r2SCAN+D3(BJ) predicts that Al2NP [P3m1] (at 2.5 GPa) has a volume of 15 Å³ per atom.

GGA-PBEsol gives ScAg3As2O8 [C2/m] (+3% uniaxial strain along [010]) (remark: without LO-TO splitting) a top optical phonon of 812 cm⁻¹.

GGA-PBEsol predicts that Y₃Sc₂Ga₂N₇ [R3̄m] has a hole mass (harmonic mean over directions) of 0.604 m_e, a shear modulus (Hill average) of 83.27 GPa, a Young's modulus (Hill average) of 218.0 GPa, an elastic constant C11 of 335.3 GPa and an elastic constant C12 of 137.6 GPa.

r²SCAN predicts that Cu₂HgSiSeTe₃ [Cm] has a lowest optical phonon at the zone centre (negative if imaginary) of 31.37 cm⁻¹.

HSE06 gives Nb₃W₃AlSn [R3] an energy of formation of -0.1 eV per atom.

HISS gives TiPd₂Cd [P4/mmm] (at the lattice parameters of TiPd₂In) a calculated band gap of 0.0 eV.

OFR2 gives ordered Sr₀.₅Ca₀.₅NiSi [P4mm] a volume of 20 Å³ per atom.

HSE06 predicts that Rb₂PdCuCl₆ [Fm3̄m] has an energy of formation of -1.2 eV per atom.

rVV10 gives TeAsBr [P6₃mc] a hole mass (harmonic mean over directions) of 0.503 m_e, a shear modulus (Hill average) of 16.98 GPa, a Young's modulus (Hill average) of 43.11 GPa, an elastic constant C11 of 64.66 GPa and an elastic constant C12 of 23.08 GPa.

r²SCAN predicts that Rb₂CaMgF₆ [Fm3̄m] (remark: without LO-TO splitting) has a top optical phonon of 479 cm⁻¹.

EAM (force field) predicts that CoPt₄ [I4/mmm] has a volume of 14 Å³ per atom.

PET-OMAD-S (machine-learned potential) gives Ti3Ru2Au [P4/mmm] a volume of 15 Å³ per atom.

HISS gives ordered Hf₀.₅Zr₀.₅O₂ [C2/m] (at the lattice parameters of HfTiO₄) a calculated smallest direct gap of 7.085 eV.

HSE06 gives HfNbCSn [P6̄m2] a volume of 16 Å³ per atom.

GGA-PBEsol predicts that NaAsS₂ [Pm] has a volume of 22 Å³ per atom. Measurements on NaAsS2 (P21/c) find a volume of 23.13 Å³/atom (diffraction).

HSE06 gives TaCoGe [P6₃mc] an elastic constant C44 of 116.0 GPa, a Poisson's ratio (Hill average) of 0.271, a longitudinal speed of sound in a polycrystal of 5.358 km/s, a transverse speed of sound in a polycrystal of 3.003 km/s and an elastic Debye temperature of 410.9 K.

GGA-PBEsol predicts that Heusler ScPd₂Sn has a density of states within about 0.2 eV of the Fermi level of 0.472 states/eV per atom, a mean Fermi velocity of 4.991 10⁵ m/s, a Drude plasma energy (mean over directions) of 4.363 eV and a resistivity times mean free path, ρλ (mean over directions) of 14.13 10⁻¹⁶ Ω m².

r²SCAN gives CsYS₂O₈ [P3̄m1] an energy of formation of -2.3 eV per atom.

r²SCAN predicts that C11b Zr₂Pd has a volume of 20 Å³ per atom. When it is measured, the volume is 19.87 Å³/atom (diffraction).

r2SCAN+D3(BJ)-ATM predicts that Cs4OBrI [I4mm] has a lowest optical phonon at the zone centre (negative if imaginary) of 20.20 cm⁻¹.

GGA-PBEsol predicts that Bi₆WO₁₂ [R3̄] (shear strain of +1.5% between the [11̄00] and [112̄0] directions) (remark: without LO-TO splitting) has a top optical phonon of 784 cm⁻¹.

GGA-PBEsol gives BaSiSe₃ [C2/m] a volume of 28 Å³ per atom.

GGA-PBEsol predicts that Au₃AsTe₄ [I4̄2m] (remark: without LO-TO splitting) has a top optical phonon of 171 cm⁻¹.

r²SCAN gives ordered Ga₁.₅Al₁.₅N₂As [P3m1] a density of states within about 0.4 eV of the Fermi level of 0.104 states/eV per atom.

PET-OMat-S (machine-learned potential) predicts that ScNbIn [I4mm] has a volume of 21 Å³ per atom.

GGA-PBEsol predicts that VTa4MoC6 [P-3m1] has an energy of formation of -0.5 eV per atom.

r2SCAN+D4 predicts that Sb [C2/m] has a volume of 31 Å³ per atom. In the lab, Sb (R-3m) shows a volume of 29.96 Å³/atom (4 K, diffraction).

r2SCAN+SOC predicts that Ti₃Mo₅ [Cmmm] has an energy of formation of -0.1 eV per atom.

MACE-MPA-0 (machine-learned potential) gives Zr₄Cu [I4/mmm] a shear modulus (Hill average) of 32.96 GPa, a Young's modulus (Hill average) of 88.81 GPa, an elastic constant C11 of 145.2 GPa, an elastic constant C12 of 54.68 GPa, an elastic constant C13 of 88.14 GPa and an elastic constant C33 of 119.1 GPa.

GGA-PBEsol gives Ni₄In₇Sn [P4̄3m] a shear modulus (Hill average) of 38.31 GPa, a Young's modulus (Hill average) of 101.1 GPa, a highest zone-centre vibration of the computed cell of 198.4 cm⁻¹, a Poisson's ratio (Hill average) of 0.319, a longitudinal speed of sound in a polycrystal of 4.162 km/s and a transverse speed of sound in a polycrystal of 2.145 km/s.

r²SCAN predicts that 10H-ZnS [P6₃mc] (+0.75% (112̄0) biaxial strain) has a lowest optical phonon at the zone centre (negative if imaginary) of 27.65 cm⁻¹, a mean electronic relative permittivity of 5.423 and a long-wavelength refractive index (mean over directions) of 2.329. As measured, unstrained ZnS (phase not stated) has an electronic permittivity of 5.07 (300 K) and a refractive index of 2.37 (bulk value).

PBEsol+D3(BJ) predicts that Al2Ga2TeSSe4 [Pm] has a volume of 22 Å³ per atom.